Experimentally, V2CoO6 (P-1) has a saturation moment per atom of 0.3556 μB (single crystal, in a saturating field, magnetisation). When γ-V₂CoO₆ is calculated with r2SCAN, the net spin moment is 0.1 Bohr magnetons per atom.
We ran PBEsol on Os2CdZn4Ga in R-3m and found that its theoretical bandgap is 0.0 eV.
We ran r2SCAN+rVV10 on SnHfPb₂O₆ in P4/mmm, tetragonal (remark: doubtful: it includes the strain energy of another functional's geometry) and found that its E_f is -2.3 eV/atom.
When ordered W₀.₅Mo₀.₅Ni in Pmm2, orthorhombic ((100)-plane biaxial strain: +1.6%, cell clamped out of plane) is calculated with LAK (remark: doubtful), the average Fermi velocity is 3.347 10⁵ m/s.
Experimentally, ZnSe (P63mc) has a band gap of 2.8 eV (wurtzite). We ran LDA (VWN) on wurtzite ZnSe in P6₃mc, hexagonal and found that its theoretical bandgap is 0.9 eV.
When ordered In₀.₅Ga₀.₅P₀.₅As₀.₅ in R3m, rhombohedral is calculated with MACE-MPA-0 (machine-learned potential), the atomic volume is 25 A^3/atom.
When LaB₆ in Pm3̄m, cubic (under +4.5% shear between [110] and [001]) is calculated with r2SCAN, the electronic DOS in a window of about ±0.2 eV centered on the Fermi energy is 0.131 states/eV per atom, the strain energy is 6.453 meV per atom and the shearing stress (τ) is 4.457 GPa.
We ran PBE on AlBN₂ in P4̄m2, tetragonal ((100)-plane biaxial strain: +2%, cell clamped out of plane) and found that its low-frequency dielectric constant is 12.
We ran PBEsol on Co₃TaTi₂ in Cm, monoclinic (-2.4% axial strain along [001] at fixed cross-section) and found that its electronic DOS in a window of about ±0.4 eV centered on the Fermi energy is 0.977 states/eV per atom, its strain energy is 6.104 meV per atom and its uniaxial stress (tension positive) is -6.349 GPa.
We ran EAM (force field) on W₄Ti₃ in Fmmm, orthorhombic (under uniaxial strain of -0.8% in the [001] direction) and found that its strain energy is 0.817 meV per atom and its uniaxial stress (tension positive) is -2.025 GPa.
We ran PBE+D3(BJ) on ordered NbMoSe₂.₅Te₁.₅ in Pm, monoclinic (under uniaxial strain of +1.6% in the [001] direction) and found that its atomic volume is 22 A^3/atom.
We ran PBE+D3(BJ) on AgBiAsI in R3m and found that its bulk modulus K is 46 GPa.
Measurements on GdScO3 (orthorhombic perovskite, Pnma) find a = 5.745, b = 7.931, c = 5.481 Å (Pnma setting, powder X-ray diffraction, on the paper's own axes). Measurements on unstrained GdScO3 (perovskite, Pnma) find a density of 6.638 g/cm³ (from unit-cell volume). When GdScO3 in Pnma (+2% biaxial strain in the (001) plane) is calculated with PBE, the unit cell dimension a is 5.899 Å, the unit-cell parameter b is 8.185 Å, the length of lattice vector c is 5.427 Å, the volumetric mass density is 6.342 g/cm3, the avg. NN distance rNN is 2.152 Å and the min. Gd–1NN distance is 2.269 Å.
When bcc Nb is calculated with LDA, the electronic DOS in a window of about ±0.2 eV centered on the Fermi energy is 1.545 states/eV per atom and the average Fermi velocity is 5.526 10⁵ m/s.
Experiment gives ZrSrO3 (Pnma) a volume of 13.79 Å³/atom (diffraction). When cubic ZrSrO₃ in Pm3̄m, cubic is calculated with PBE, the atomic volume is 15 A^3/atom.
We ran PBE on Sn₈AuCo in C222, orthorhombic (remark: without LO-TO splitting) and found that its highest optical phonon frequency at Γ is 183 cm^-1.
We ran PBEsol on ordered In₀.₂₅Ga₀.₂₅Al₀.₅N in P4̄2m, tetragonal (under uniaxial strain of +0.8% in the [001] direction) and found that its unit cell dimension a is 4.549 Å, its length of lattice vector c is 4.583 Å, its volumetric mass density is 5.158 g/cm3, its avg. NN distance rNN is 1.946 Å, its min. Al–1NN distance is 1.914 Å and its d_max from Al to its first coordination shell is 1.914 Å.
When AlMn₃Mg₂Se₈ in R3̄m, rhombohedral (+2% equibiaxial strain in (112̄0)) is calculated with PBEsol, the atomic volume is 22 A^3/atom.
We ran PET-OMat-S (machine-learned potential) on ZrN in P6₃/mmc, hexagonal (remark: without LO-TO splitting) and found that its highest optical phonon frequency at Γ is 617 cm^-1.
When Na3Ag2 in P4/mmm (+4.5% shear strain between [100] and [001]) is calculated with PBEsol, the avg. NN distance rNN is 3.050 Å, the min. Ag–1NN distance is 2.962 Å and the d_max from Ag to its first coordination shell is 3.194 Å.
When CrNbO4 in I-4m2 (+3% biaxial strain in the (001) plane) is calculated with PBEsol, the net spin moment is 0.5 Bohr magnetons per atom.
We ran PET-OMat-S (machine-learned potential) on RuW₂ in P3̄m1, trigonal and found that its softest optical mode frequency at q = 0 (negative if unstable) is 88.04 cm^-1.
We ran PBE on L10 ZnPt (pressure: 9 GPa) and found that its electronic DOS in a window of about ±0.2 eV centered on the Fermi energy is 0.213 states/eV per atom and its average Fermi velocity is 11.73 10⁵ m/s.
We ran PET-OMAD-S+D3(BJ) (machine-learned potential) on VLi₃O₄ in Pnma, orthorhombic (under uniaxial strain of +1.5% in the [001] direction) and found that its strain energy is 0.395 meV per atom and its uniaxial stress (tension positive) is 0.783 GPa.